r²SCAN+rVV10 gives CuCdMnPtO6 (space group Pmmm) a bulk modulus B of 208 GPa. r2SCAN gives Co2Ti10N5I3 (space group P-4m2) (wavelength: 555, thickness: 200) a CIELAB yellow-blue coordinate b* of 4, a CIELAB chroma C*_ab of 9, a solar absorptance of a flat surface of 53 %, a visible light transmittance of a film 200 nm thick of 0.00 %, a hyperbolic bandwidth of 0.00 eV and a reflectivity difference ΔR between polarisations at λ = 555 nm of 4 points. r2SCAN gives the (1 1 0) face of Sr2Bi2ZnTi3O12 (space group Cm) a surface energy per unit area of 0.98 J m⁻². r²SCAN with the gap of G₀W₀@r²SCAN, with independent particles gives GaAl(BO3)2 (space group R-3) (gap: G0W0) a largest principal refractive index in the long-wavelength limit of 1.73 and a WDD single-effective-oscillator energy E_o of 15.3 eV. r2SCAN gives the (0 0 1) face of ErNi2P2 (space group I4/mmm) (no spin) a work function of 2.89 eV. r2SCAN predicts that beta-LuBO3 has a mean linear thermal expansion coefficient at room temperature within the full quasi-harmonic approximation (r2SCAN) of 3.6 ×10⁻⁶ K⁻¹, a percentage of the positive CTE contribution offset by negative-Grüneisen modes at room temperature (r2SCAN) of 14 %, a r²SCAN coefficient of thermal expansion along the direction of lowest expansion at room temperature of -0.7 ×10⁻⁶ K⁻¹, a maximum coefficient of linear thermal expansion in any direction at room temperature (r2SCAN) of 12.0 ×10⁻⁶ K⁻¹, a difference between the largest and smallest axial coefficients of thermal expansion at room temperature from r2SCAN of 12.7 ×10⁻⁶ K⁻¹ and a lowest axial thermal expansion coefficient α_min at room temperature from r²SCAN of -0.7 ×10⁻⁶ K⁻¹. Experiment gives LuBO3 (R-3c) a linear thermal expansion coefficient of 11.69 10⁻⁶/K (along c, 293 K, high-temperature powder XRD). r²SCAN+rVV10 gives CdAlBiTe (space group R3m) an enthalpy of formation of -0.25 eV atom⁻¹. r2SCAN gives Mo2Be2C3 (space group R-3m) a ρ_calc of 6.61 g cm⁻³, a cohesive energy of 5.96 eV atom⁻¹ and a density of states at the Fermi level of 0.445 per eV per atom. r2SCAN predicts that AlSnF5 (space group P2/c) has a V/N of 14.2 A^3/atom. r²SCAN+D4 predicts that ordered Ge2.5Si3.5As (space group P3m1) has a bulk modulus B of 56 GPa. r²SCAN+U gives CaMoO3 (space group Pnma) an enthalpy of formation of -2.63 eV atom⁻¹. In experiments on CaMoO3 (Pnma), the formation enthalpy is -2.566 eV/atom. r²SCANh gives rocksalt AlN a net spin moment of 0.00 Bohr magnetons per atom.